How well do first-principles methods describe C10H24N2NiO6 (C2)?

### Volume
| source | value | notes |
|---|---|---|
| lab | 8.98 Å³/atom | 293 K, diffraction |
| r²SCAN+rVV10 | 8.51 Å³/atom | calculated |